DFT results

PET-OMat-S (machine-learned potential) run on monoclinic In2Al2P3Bi (space group Pm, #6), neutral Al antisite on the In site (next to 1 Bi and 3 P), 32-atom supercell, referenced to the pure elements finished: defect formation energy = -0.6 eV
SevenNet-l3i5 (machine-learned potential) run on β-FeB (space group Pnma) finished: volume = 8 Å³/atom; vs measured: volume 8.23 Å³/atom (300 K, diffraction)
PBE run on ZrO2 (space group P42/nmc), (100) surface, 7.2 Å film finished: electron affinity = 2.4 eV; vs measured: ZrO2 (phase not stated): electron affinity 2.07 eV
PBEsol run on cubic TiNi2O4 (space group Fd-3m, #227) finished: calculated band gap = 0.6 eV
GLLB-SC run on rhombohedral Al2PSb (space group R3m, #160) finished: calculated smallest direct gap = 1.325 eV
PBE run on HfO2, (001) surface slab, ~13 Å thick, outermost O replaced by Se finished: ionization energy = 6.2 eV
PBE run on trigonal Ga3CuCo (space group P3m1, #156), substitutional Ir on the Co site, site fraction 1/6 finished: lattice constant a = 4.150 Å, lattice constant c = 4.980 Å, mean distance from the doped site to its 11 nearest neighbours = 2.643 Å, change in volume per atom = 1.827 %
EAM (force field) run on orthorhombic Mo2WTa3 (space group Amm2, #38) (remark: without LO-TO splitting) finished: top optical phonon = 228 cm-1
PBE run on rhombohedral PdRuSi4 (space group R-3m, #166), neutral Si vacancy (4-fold site), 24-atom supercell, referenced to the pure elements finished: defect formation energy = 1.0 eV
PBE+D3(BJ) run on triclinic CuC2N2S2 (space group P-1, #2), two-dimensional (2D) nanosheet, 2 ML (remark: not the ground state; doubtful) finished: net moment = 0.1 μB/atom
PET-OMAD-S (machine-learned potential) run on rhombohedral Nb3SrO6 (space group R3m, #160), substitutional Y on the Sr site, site fraction 1/7 finished: substitution energy = -0.4 eV
r2SCAN run on cubic perovskite MnKF3, substitutional Ni on the Mn site, site fraction 1/8 finished: net spin moment of the cell = 3 μB, largest spin moment on one atom = 4.560 μB